Computed values

| Formula | Space group | System | Functional | Remark | Result | measured |
|---|---|---|---|---|---|---|
| Mg2LaZn3 intermetallic | P6/mmm, #191 | Hg substitutional on Zn, 1-in-18 replacement | HSE06 | - | electronic density of states near the Fermi level (within about 0.4 eV) 0.358 states/eV per atom | - |
| barium iron bismuth oxide Ba3FeBi2O9 | P-3m1, #164 | neutral missing O atom (next to 1 Fe), supercell size: 30 atoms | HSE06 | - | electronic density of states near the Fermi level (within about 0.4 eV) 0.026 states/eV per atom; spin polarization near the Fermi level -6.87 %; net spin magnetic moment per cell 8 μB; largest atomic spin magnetic moment 3.982 μB | - |
| Zr2TiMoZn2 | Cmmm | - | PBEsol | - | computed bandgap 0.0 eV | - |
| Mg2Cd2Zn4Te5Se3 | Pm | - | HSE06 | - | E_f -0.8 eV per atom | - |
| MgTl2SiTe3Se | Cm, #8 | - | r²SCAN | - | electron effective mass 0.37 m0 | - |
| MnCr2O8 | P-3 | - | rVV10 | - | net magnetization 0.3 μ_B/atom | - |
| RhZn2Ga | P63/mmc | (0001) surface, 11.9 Å film | r²SCAN | - | electronic density of states near the Fermi level (within about 0.2 eV) 0.473 states/eV per atom | - |
| cobalt zinc germanide Co2ZnGe | P4/mmm, #123 | Ni substitutional on Co, 1-in-16 replacement | r²SCAN | doubtful: the cells may be in different spin or electronic states, so their differences needn't come from the stated change | electronic density of states near the Fermi level (within about 0.4 eV) 0.489 states/eV per atom | - |
| titanium molybdenum tantalum sulfide TiMo2TaS8 | P-6m2, #187 | Fe substitutional on Mo, 1-in-6 replacement | r2SCAN+rVV10 | - | electronic density of states near the Fermi level (within about 0.4 eV) 0.363 states/eV per atom; spin polarization near the Fermi level 29.23 %; largest atomic spin magnetic moment 1.762 μB | - |
| barium scandium silicide BaScSi | P4/nmm, #129 | (1 0 0) surface plane, thickness t = 9.5 Å | TM | - | electronic density of states near the Fermi level (within about 0.2 eV) 1.235 states/eV per atom | - |
| CaTlTeI | R3m | sheet, 3 layers | rVV10 | - | cleavage energy 0.6 J/m^2 | - |
| barium gallium germanide Ba4Ga3Ge | Pmm2, #25 | neutral missing Ga atom (site 2 of 3), supercell size: 32 atoms | HSE06 | - | electronic density of states near the Fermi level (within about 0.4 eV) 0.699 states/eV per atom | - |
| strontium zinc antimonide SrZnSb2 | I4/mmm, #139 | (1 0 0) surface plane, thickness t = 6.5 Å | HISS | - | computed bandgap 0.0 eV | - |
| strontium magnesium germanide SrMgGe | Pnma, #62 | (0 0 1) surface plane, thickness t = 12.7 Å | r2SCAN+D3(BJ) | - | E_vac − E_VBM 2.3 eV | - |
| ordered Sr0.5Ca0.5B2C2 | I422, #97 | - | r2SCAN+rVV10 | - | electron effective mass 0.74 m0 | - |
| ordered W0.75Mo0.25STe | - | two-dimensional structure | HSE06 | - | E_vac − E_VBM 5.4 eV | - |
| TaIrAl intermetallic | P-62m, #189 | (10-10) surface plane, thickness t = 19.3 Å | MVS | - | workfunction 4.6 eV | - |
| lanthanum rhodium selenide La3RhSe2 | I4/mmm, #139 | - | PBEsol | - | average volume per atom 27 Å^3/atom | - |
| Ru5Pt4 intermetallic | I4/mmm, #139 | (0 0 1) surface plane, thickness t = 7.6 Å | mBEEF | doubtful | electronic density of states near the Fermi level (within about 0.2 eV) 1.105 states/eV per atom | - |
| scandium bismuth antimonide Sc4BiSb2 | I-42d, #122 | neutral H at an interstitial site, supercell size: 28 atoms, reference: pure elements | r²SCAN | - | defect formation enthalpy ΔH_f -0.2 eV | - |
| GaBP2 | Pmc21 | neutral Ga interstitial, 32-atom cell | DSH | - | computed widest DOS gap near the Fermi level E_F 0.527 eV; computed ε(lowest unoccupied) − ε(highest occupied) 0.527 eV; net spin magnetic moment per cell 1 μB; largest atomic spin magnetic moment 0.092 μB | - |
| strontium orthosilicate (Sr2SiO4) | Fddd, #70 | (0 0 1) surface plane, thickness t = 6.4 Å | HSE06 | - | computed direct band gap 4.923 eV | - |
| Sc5PtAu4 intermetallic | P4/mmm, #123 | (1 1 0) surface plane, thickness t = 9.4 Å | PBEsol | - | γ_surf 1.3 J/m^2 | - |
| indium gallium aluminum antimonide InGa2Al3Sb6 | Pm, #6 | neutral missing Ga atom (site 1 of 2), supercell size: 48 atoms | r²SCAN | - | mean outward displacement of first-shell atoms from the defect site -0.289 Å; maximum change in position of a host atom 0.372 Å | - |
| ilmenite zinc metastannate | - | Co substitutional on Zn, 1-in-8 replacement | DD-r2SCANH | doubtful | computed widest DOS gap near the Fermi level E_F 3.554 eV | undoped ZnSnO3 (R-3): band gap = 3.7 eV (powder, optical absorption) |
| Ca2PtO4 | Cmmm | neutral Ca vacancy, 28-atom cell | HSE06 | - | computed widest DOS gap near the Fermi level E_F 1.760 eV; computed ε(lowest unoccupied) − ε(highest occupied) 0.413 eV; net spin magnetic moment per cell 2 μB; largest atomic spin magnetic moment 0.286 μB | - |
| PdAuAg4 intermetallic | C2/m, #12 | (1 0 0) surface plane, thickness t = 12.8 Å | r2SCAN+SOC | doubtful: it includes the strain energy of another functional's geometry | γ_surf 1.1 J/m^2 | - |
| strontium hafnate (SrHfO3) | Cmcm, #63 | Rh substitutional on Sr (4-fold site), 1-in-8 replacement | PBEsol | doubtful | computed widest DOS gap near the Fermi level E_F 1.673 eV | undoped SrHfO3 (cubic perovskite, Pm-3m): band gap = 6.1 eV |
| calcium platinum phosphide CaPtP | P-6m2, #187 | Ag substitutional on Pt, 25% Ag doping | WC | - | electronic density of states near the Fermi level (within about 0.4 eV) 0.355 states/eV per atom | - |
| CaMnNiP2 | I-4m2 | - | r²SCAN | doubtful: it relaxed to a cell whose proportions differ from the given one's by over 8% | compression modulus 91 GPa | - |
| MgPt5Pd2 | I4/mmm | (100) surface, 9.7 Å film | HSE12 | doubtful: the k-mesh, or the interpolation on it, may be too coarse | electronic density of states near the Fermi level (within about 0.2 eV) 0.581 states/eV per atom | - |
| Hf2TaRu intermetallic | P4/mmm, #123 | Zr substitutional on Hf, 1-in-16 replacement | HSE12s | - | electronic density of states near the Fermi level (within about 0.4 eV) 0.678 states/eV per atom | - |